| formula | symmetry | system | method | result | experiment |
|---|---|---|---|---|---|
| Y5GaN6 | P-6m2 | - | PET-OMAD-S (machine-learned potential) | Voigt–Reuss–Hill shear modulus 43.54 GPa; Hill Young's modulus E_H 117.8 GPa; ν_H 0.352 | - |
| ordered Si0.5Ge0.5 | P3m1, trigonal | - | DFT-PBEsol | Voigt–Reuss–Hill shear modulus 53.71 GPa; Hill Young's modulus E_H 132.1 GPa; elastic modulus C11 161.1 GPa; elastic modulus C12 51.05 GPa; elastic modulus C13 29.85 GPa | - |
| ordered Ge0.2Si0.8 | C2/m, monoclinic | - | PET-OMat-S (machine-learned potential) | Voigt–Reuss–Hill shear modulus 57.17 GPa; Hill Young's modulus E_H 138.9 GPa; ν_H 0.215; empirically predicted hardness H_V 8.633 GPa; polycrystalline longitudinal sound velocity 7.332 km/s; v_t (polycrystal) 4.420 km/s | Ge0.2Si0.8 (alloy, Fd-3m): Young's modulus = 141 GPa (polycrystal, n-type, ball milled, spark plasma sintered, nanoindentation), Poisson's ratio = 0.235 (polycrystal, n-type, ball milled and hot pressed), nanoindentation hardness = 13.7 GPa (polycrystal, n-type, spark plasma sintered) |
| cubic Si3N4 | - | - | PET-OMat-S (machine-learned potential) | Voigt–Reuss–Hill shear modulus 248.9 GPa; Hill Young's modulus E_H 585.8 GPa; elastic modulus C11 524.9 GPa; elastic modulus C12 190.9 GPa; elastic modulus C44 325.2 GPa; ν_H 0.177 | shear modulus = 247.5 GPa (cubic spinel (gamma), ceramic, Brillouin scattering), Young's modulus = 583.8 GPa (cubic spinel (gamma), ceramic, Brillouin scattering), Poisson's ratio = 0.28 (γ, 298 K) |
| Ac2ZnSn | Fm-3m, cubic | - | PET-OMat-S (machine-learned potential) | Voigt–Reuss–Hill shear modulus 16.37 GPa; Hill Young's modulus E_H 43.42 GPa; elastic modulus C11 55.02 GPa; elastic modulus C12 35.03 GPa; elastic modulus C44 22.78 GPa; ν_H 0.326 | - |
| MgZn2S2Se | P3m1, trigonal | - | PET-OMAD-S+D3(BJ) (machine-learned potential) | Voigt–Reuss–Hill shear modulus 24.80 GPa; Hill Young's modulus E_H 66.43 GPa; elastic modulus C11 110.0 GPa; elastic modulus C12 51.90 GPa; elastic modulus C13 44.35 GPa; elastic modulus C33 118.1 GPa | - |
| Sn3SSe2 | P-3m1 | - | MACE-MPA-0 (machine-learned potential) | Voigt–Reuss–Hill shear modulus 19.71 GPa; Hill Young's modulus E_H 52.25 GPa; elastic modulus C11 74.67 GPa; elastic modulus C12 31.83 GPa; elastic modulus C13 42.80 GPa; elastic modulus C33 65.47 GPa | - |
| ordered Hg0.25Zn0.75S | P3m1, trigonal | - | Stillinger-Weber (force field) | Voigt–Reuss–Hill shear modulus 25.24 GPa; Hill Young's modulus E_H 68.72 GPa; elastic modulus C11 119.3 GPa; elastic modulus C12 63.65 GPa; elastic modulus C13 63.62 GPa; elastic modulus C33 123.9 GPa | - |
| WGeC2 | P3m1 | - | PET-OMat-S (machine-learned potential) | Voigt–Reuss–Hill shear modulus 68.05 GPa; Hill Young's modulus E_H 181.9 GPa; elastic modulus C11 284.9 GPa; elastic modulus C12 135.1 GPa; elastic modulus C13 112.2 GPa; elastic modulus C33 393.0 GPa | - |
| CsCl-type RuTi | - | - | PET-MAD-S 1.6 (machine-learned potential) | Voigt–Reuss–Hill shear modulus 102.9 GPa; Hill Young's modulus E_H 256.1 GPa; elastic modulus C11 390.6 GPa; elastic modulus C12 55.44 GPa; elastic modulus C44 73.41 GPa; ν_H 0.245 | - |
| Al4PN3 | Cm | - | MACE-MPA-0 (machine-learned potential) | Voigt–Reuss–Hill shear modulus 70.80 GPa; Hill Young's modulus E_H 183.1 GPa; ν_H 0.293; empirically predicted hardness H_V 10.69 GPa; polycrystalline longitudinal sound velocity 9.107 km/s; v_t (polycrystal) 4.929 km/s | - |
| AuCu5Sn4Bi2 | Cm | - | PET-OMAD-S (machine-learned potential) | Voigt–Reuss–Hill shear modulus 29.57 GPa; Hill Young's modulus E_H 79.27 GPa; ν_H 0.340; polycrystalline longitudinal sound velocity 3.526 km/s; v_t (polycrystal) 1.735 km/s; Debye temperature from elastic constants 214.3 K | - |
| ordered Mg0.5Cd0.5Se | R-3m, rhombohedral | in the unit cell of MgZnSe2 | DFT-PBEsol | Voigt–Reuss–Hill shear modulus 48.15 GPa; Hill Young's modulus E_H 125.3 GPa; elastic modulus C11 168.1 GPa; elastic modulus C12 66.53 GPa; elastic modulus C13 80.46 GPa | - |
| Te2SiO6 | P21/c, monoclinic | - | MACE-MPA-0 (machine-learned potential) | Voigt–Reuss–Hill shear modulus 25.26 GPa; Hill Young's modulus E_H 62.27 GPa; ν_H 0.233; polycrystalline longitudinal sound velocity 3.910 km/s; v_t (polycrystal) 2.308 km/s; Debye temperature from elastic constants 310.4 K | - |
| Mn2CoNi | Pmmm, orthorhombic | - | MEAM (force field) | Voigt–Reuss–Hill shear modulus 61.76 GPa; Hill Young's modulus E_H 165.6 GPa | - |
| Mg3SSeTe | P3m1, trigonal | - | SevenNet-0 (machine-learned potential) | Voigt–Reuss–Hill shear modulus 18.09 GPa; Hill Young's modulus E_H 47.70 GPa; elastic modulus C11 73.93 GPa; elastic modulus C12 32.41 GPa; elastic modulus C13 26.50 GPa; elastic modulus C33 75.78 GPa | - |
| Ba3TaTi2O9 | P4/mmm, tetragonal | - | SevenNet-l3i5 (machine-learned potential) | Voigt–Reuss–Hill shear modulus 85.09 GPa; Hill Young's modulus E_H 211.7 GPa; elastic modulus C11 278.7 GPa; elastic modulus C12 99.32 GPa; elastic modulus C13 82.97 GPa; elastic modulus C33 183.0 GPa | - |
| MnFe2CoNi8 | C2/m, monoclinic | - | SevenNet-0 (machine-learned potential) | Voigt–Reuss–Hill shear modulus 57.14 GPa; Hill Young's modulus E_H 154.6 GPa | - |
| ordered CoGe0.25Si0.75 | Pm, monoclinic | - | PET-OMat-S (machine-learned potential) | Voigt–Reuss–Hill shear modulus 84.90 GPa; Hill Young's modulus E_H 219.3 GPa | - |
| RuNb3O8 | R-3, rhombohedral | - | SevenNet-0 (machine-learned potential) | Voigt–Reuss–Hill shear modulus 65.17 GPa; Hill Young's modulus E_H 178.2 GPa; elastic modulus C11 316.8 GPa; elastic modulus C12 198.7 GPa; elastic modulus C13 158.7 GPa; elastic modulus C33 342.4 GPa | - |
| Cu2FeH6 | Fm-3m, cubic | - | DFT-PBE | Voigt–Reuss–Hill shear modulus 12.06 GPa; Hill Young's modulus E_H 34.91 GPa; ν_H 0.448; polycrystalline longitudinal sound velocity 4.798 km/s; v_t (polycrystal) 1.474 km/s; Debye temperature from elastic constants 270.9 K | - |
| Ca3Ag3As2P | P3, trigonal | - | PET-OMat-S+D3(BJ) (machine-learned potential) | Voigt–Reuss–Hill shear modulus 43.74 GPa; Hill Young's modulus E_H 108.7 GPa; highest Γ-point phonon frequency of the simulation cell 258.9 cm^-1; E − E(P-62m ordering) -2.088 meV per atom | - |
| Tl5Sb4Bi | I-4m2, tetragonal | - | PET-OMAD-S (machine-learned potential) | Voigt–Reuss–Hill shear modulus 14.63 GPa; Hill Young's modulus E_H 38.73 GPa; elastic modulus C11 58.59 GPa; elastic modulus C12 20.36 GPa; elastic modulus C13 30.78 GPa; elastic modulus C33 48.51 GPa | - |
| ScF3 | Pm-3m, cubic | - | DFT-PBE | Voigt–Reuss–Hill shear modulus 42.61 GPa; Hill Young's modulus E_H 110.8 GPa; elastic modulus C11 239.3 GPa; elastic modulus C12 18.62 GPa; elastic modulus C44 19.66 GPa | - |